First-principles data

According to HSE06, Sr₂CaWO₆ (strontium calcium tungsten oxide) in P2₁/c, #14 has a calculated least direct gap of 4.72 eV. In the lab, it shows a band gap of 3.51 eV (double perovskite, powder, optical gap quoted from earlier work).
According to r2SCAN+rVV10, BaAgC₄ (barium silver carbide) in P6/mmm, #191 has a bulk modulus of 88 GPa.